PBEsol run on BaCl₂ (No. 62) finished: lattice constant a = 7.762 Å, unit cell dimension b = 4.675 Å, c-axis lattice parameter = 9.331 Å, theoretical density = 4.085 g/cm^3, mean nearest-neighbour distance = 3.079 Å, minimum distance from Ba to its nearest neighbors = 3.030 Å; vs observed: a = 7.878, b = 4.736, c = 9.436 Å (polycrystal, 295 K, X-ray diffraction, on the paper's own axes), density = 3.9 g/cm³ (given as relative density)
PBEsol run on Sn₂SO, isolated sheet finished: lattice constant a = 3.613 Å, unit cell dimension b = 4.370 Å, mean nearest-neighbour distance = 2.262 Å, thickness d from the bottommost to the topmost atom = 2.774 Å, minimum distance from S to its nearest neighbors = 2.568 Å, longest center-to-vertex distance in the S coordination polyhedron = 2.616 Å
r2SCAN run on ordered In₀.₆Ga₀.₄P₀.₄As₀.₆ (No. 160), at a pressure of 3 GPa finished: lattice constant a = 4.074 Å, c-axis lattice parameter = 50.25 Å, theoretical density = 5.316 g/cm^3, mean nearest-neighbour distance = 2.454 Å, minimum distance from As to its nearest neighbors = 2.473 Å, longest center-to-vertex distance in the As coordination polyhedron = 2.601 Å
PBE run on ordered YAl₂.₅In₀.₅ (No. 139) finished: lattice constant a = 6.147 Å, c-axis lattice parameter = 8.590 Å, theoretical density = 4.375 g/cm^3, mean nearest-neighbour distance = 3.055 Å
PBE run on InGa₂P₃ (No. 156), (112̄0) in-plane biaxial strain of -3.6% finished: lattice constant a = 3.917 Å, c-axis lattice parameter = 9.479 Å, theoretical density = 4.448 g/cm^3, mean nearest-neighbour distance = 2.357 Å, minimum distance from Ga to its nearest neighbors = 2.322 Å, longest center-to-vertex distance in the Ga coordination polyhedron = 2.417 Å
PBEsol run on ordered Ta₀.₅Nb₀.₅WMo (No. 38), [010] axis strained uniaxially by +2% finished: lattice constant a = 3.165 Å, unit cell dimension b = 4.609 Å, c-axis lattice parameter = 13.35 Å, theoretical density = 14.21 g/cm^3, mean nearest-neighbour distance = 2.699 Å, minimum distance from Ta to its nearest neighbors = 2.756 Å
PBEsol run on ScPb₂NbO₆ (No. 38) finished: lattice constant a = 8.033 Å, unit cell dimension b = 5.794 Å, c-axis lattice parameter = 5.894 Å, theoretical density = 7.848 g/cm^3, mean nearest-neighbour distance = 2.031 Å, longest center-to-vertex distance in the Pb coordination polyhedron = 2.450 Å
PBE run on BeZnSeTe (No. 156), (0001) in-plane biaxial strain of +1.5% finished: lattice constant a = 4.083 Å, c-axis lattice parameter = 6.575 Å, theoretical density = 4.916 g/cm^3, mean nearest-neighbour distance = 2.373 Å, minimum distance from Be to its nearest neighbors = 2.245 Å, longest center-to-vertex distance in the Be coordination polyhedron = 2.495 Å
PBE run on Pb2HfNbO6 (P4/mmm), at 9 GPa finished: lattice constant a = 4.052 Å, c-axis lattice parameter = 8.120 Å, theoretical density = 9.737 g/cm^3, mean nearest-neighbour distance = 2.184 Å, closest interatomic contact involving lead = 2.857 Å
PBE run on TiMoC₂ (No. 166), at a pressure of 9 GPa finished: lattice constant a = 3.030 Å, c-axis lattice parameter = 14.99 Å, theoretical density = 7.016 g/cm^3, mean nearest-neighbour distance = 2.144 Å, mean Ti-site bond distance (CN = 6) = 2.139 Å
PBE+D3(BJ) run on PbBi2Nb2O9 (I4/mmm) finished: lattice constant a = 3.925 Å, c-axis lattice parameter = 24.68 Å, theoretical density = 8.344 g/cm^3, mean nearest-neighbour distance = 2.113 Å, minimum distance from Pb to its nearest neighbors = 2.775 Å, longest center-to-vertex distance in the Pb coordination polyhedron = 2.794 Å; vs observed: a = 3.887, c = 25.53 Å (diffraction)
rev-vdW-DF2 run on WMo3Se8 (Pmm2), -1.2% biaxial strain in the (010) plane finished: lattice constant a = 3.263 Å, unit cell dimension b = 13.15 Å, c-axis lattice parameter = 5.652 Å, theoretical density = 7.554 g/cm^3, mean nearest-neighbour distance = 2.531 Å, minimum distance from Mo to its nearest neighbors = 2.529 Å
PBE run on LuCoMnO₄ (No. 160) finished: lattice constant a = 3.449 Å, c-axis lattice parameter = 24.77 Å, theoretical density = 6.887 g/cm^3, mean nearest-neighbour distance = 1.985 Å, minimum distance from O to its nearest neighbors = 1.916 Å, longest center-to-vertex distance in the O coordination polyhedron = 2.039 Å
PBEsol run on CdZnSSe (Pmc21), -1.2% uniaxial strain along [010] finished: lattice constant a = 4.015 Å, unit cell dimension b = 6.959 Å, c-axis lattice parameter = 6.688 Å, theoretical density = 5.134 g/cm^3, mean nearest-neighbour distance = 2.415 Å, minimum distance from Cd to its nearest neighbors = 2.522 Å
PBEsol run on K₃Ta₂NbO₉ (No. 123), (110) in-plane biaxial strain of +1% finished: lattice constant a = 3.994 Å, c-axis lattice parameter = 12.08 Å, theoretical density = 6.170 g/cm^3, mean nearest-neighbour distance = 2.161 Å, minimum distance from O to its nearest neighbors = 1.997 Å, longest center-to-vertex distance in the O coordination polyhedron = 2.017 Å
r2SCAN run on HfTi2VSi4 (Pmm2), at 8 GPa finished: lattice constant a = 3.537 Å, unit cell dimension b = 7.302 Å, c-axis lattice parameter = 4.446 Å, theoretical density = 6.327 g/cm^3, mean nearest-neighbour distance = 2.531 Å, minimum distance from Ti to its nearest neighbors = 2.483 Å
PBE+U run on EuAuSn₂ (No. 63) finished: lattice constant a = 4.786 Å, unit cell dimension b = 18.53 Å, c-axis lattice parameter = 9.853 Å
PBEsol run on Fe₅Co₃Pt₂ (No. 123) finished: lattice constant a = 2.730 Å, c-axis lattice parameter = 16.05 Å, theoretical density = 11.75 g/cm^3, mean nearest-neighbour distance = 2.485 Å
PBE run on Ni₂PAsS₂ (No. 4) finished: lattice constant a = 5.629 Å, unit cell dimension b = 5.632 Å, c-axis lattice parameter = 5.636 Å, theoretical density = 5.342 g/cm^3, mean nearest-neighbour distance = 2.262 Å, β (conventional cell) = 90.20 degrees
PBEsol run on ordered Al₀.₅In₀.₅As (No. 156) finished: lattice constant a = 4.026 Å, c-axis lattice parameter = 20.14 Å, theoretical density = 5.140 g/cm^3, mean nearest-neighbour distance = 2.531 Å
PBEsol run on Ni2In-type Co₂Ge finished: lattice constant a = 3.948 Å, c-axis lattice parameter = 4.931 Å, theoretical density = 9.506 g/cm^3, mean nearest-neighbour distance = 2.341 Å; vs observed: a = 3.92, c = 5 Å (NiAs type), density = 8.91 g/cm³ (hexagonal)
PBE+U run on KNiW₂O₈ (No. 164) finished: lattice constant a = 5.856 Å, c-axis lattice parameter = 7.208 Å
PBEsol run on ordered Cd₀.₂₅Zn₀.₇₅Te (No. 8), (001) in-plane biaxial strain of -0.75% finished: lattice constant a = 14.37 Å, unit cell dimension b = 4.326 Å, c-axis lattice parameter = 7.618 Å, theoretical density = 5.822 g/cm^3, mean nearest-neighbour distance = 2.638 Å, minimum distance from Cd to its nearest neighbors = 2.770 Å
PBE+D3(BJ) run on PbZnTe₂ (No. 187), at a pressure of 0.5 GPa finished: lattice constant a = 4.293 Å, c-axis lattice parameter = 17.57 Å, theoretical density = 6.250 g/cm^3, mean nearest-neighbour distance = 2.778 Å, minimum distance from Te to its nearest neighbors = 2.556 Å, longest center-to-vertex distance in the Te coordination polyhedron = 2.999 Å